DFT results

When YFeB2O6 in R-3, No. 148 is calculated with LDA+U (remark: not the ground state), the largest atomic spin magnetic moment is 4.307 μB. We ran rev-vdW-DF2 on CeCuAl3 in Fmm2 and found that its largest atomic spin magnetic moment is 0.581 μB. As measured, CeCuAl3 (I4mm) has an ordered moment of 0.28 μB (for Ce, the largest in an amplitude-modulated structure, below 2.7 K, by neutron diffraction, on a single crystal). We ran r2SCAN0 on CsOsF6 in R-3, No. 148 and found that its largest atomic spin magnetic moment is 2.397 μB. We ran r2SCAN+rVV10 on K3MgCuBiO6 in C2, No. 5 and found that its largest atomic spin magnetic moment is 0.672 μB. We ran HSE12s on Cu2CoSiS4 in Pc, No. 7 (remark: not the ground state) and found that its largest atomic spin magnetic moment is 2.686 μB. When brannerite-type MnV2O6 in C2/m, No. 12 is calculated with r2SCAN50, the largest atomic spin magnetic moment is 4.626 μB. We ran GGA-PBEsol on Ba3NiO4 in R-3c, No. 167 (-2.4% strain applied along the [11-20] axis) and found that its largest atomic spin magnetic moment is 1.224 μB, its E_strained − E_unstrained is 3.855 meV per atom and its uniaxial stress (+ tensile, − compressive) is -2.964 GPa. We ran HSE on GdSiO in C2/m, No. 12 and found that its largest atomic spin magnetic moment is 6.934 μB. We ran MS-B86bl on Sr2LaRuO6 in P-1, No. 2 (remark: not the ground state) and found that its largest atomic spin magnetic moment is 2.075 μB. When Cu2NiSiO4 in P2/m (+1.6% uniaxial strain along [001], other dimensions held) is calculated with GGA-PBEsol, the largest atomic spin magnetic moment is 1.513 μB, the E_strained − E_unstrained is 3.774 meV per atom and the uniaxial stress (+ tensile, − compressive) is 7.489 GPa. When CuBi2MnO6 in C2/m, No. 12 is calculated with optB88-vdW (remark: not the ground state), the largest atomic spin magnetic moment is 2.622 μB. When Ca5VO6 in C2/m, No. 12 (-2% strain applied along the [010] axis) is calculated with MVS (remark: not the ground state), the largest atomic spin magnetic moment is 2.594 μB. We ran WC on Sr2CrNbO6 in C2/m, No. 12 (remark: not the ground state) and found that its largest atomic spin magnetic moment is 2.623 μB. When CsNdO2 in R-3m, No. 166 (at 8 GPa) is calculated with GGA-PBEsol, the largest atomic spin magnetic moment is 2.841 μB. We ran MS1 on Tl2NiBr5 in I4mm and found that its largest atomic spin magnetic moment is 0.960 μB. We ran HSE on Ni2GeO4 in Fd-3m, No. 227 (at 4 GPa) and found that its largest atomic spin magnetic moment is 1.735 μB. Measurements on Ni2GeO4 (cubic, Fd-3m) at ambient pressure find an ordered moment of 2.2 μB (for Ni, 4.2 K). When wolframite-type NiMoO4 is calculated with TASK (remark: not the ground state), the largest atomic spin magnetic moment is 1.692 μB. In experiments on NiMoO4 (C2/m), the ordered moment is 1.62 μB (for Ni, 1.5 K, neutron powder diffraction). When Mn3Mg2STe4 in R3m is calculated with GGA-PBEsol (remark: not the ground state), the largest atomic spin magnetic moment is 4.394 μB. We ran r²SCAN on Na3MnH6 in R-3, No. 148 ((11-20) in-plane biaxial strain of -3.6%) and found that its largest atomic spin magnetic moment is 1.661 μB, its E_strained − E_unstrained is 6.822 meV per atom and its average in-plane stress (tensile positive) is -3.008 GPa. When Ag2CdVS2Te2 in Fmm2 is calculated with HSE, the largest atomic spin magnetic moment is 1.166 μB. We ran DFT-LDA on Cs2BaMnBr6 in P-3m1, No. 164 and found that its largest atomic spin magnetic moment is 4.272 μB. When Cr2Se3 in R-3c, No. 167 is calculated with HSE, the largest atomic spin magnetic moment is 3.153 μB. As measured, Cr2Se3 (R-3) has an ordered moment of 2.6 μB (for Cr, 6.5 K, quoted from the magnetic structure study of Adachi et al.). When K2V2Br5Cl in Amm2, No. 38 (using the Rb2V2Br5Cl cell parameters) is calculated with HISS, the largest atomic spin magnetic moment is 2.665 μB. We ran HSE on NdTeF in Cmme, No. 67 and found that its largest atomic spin magnetic moment is 2.867 μB.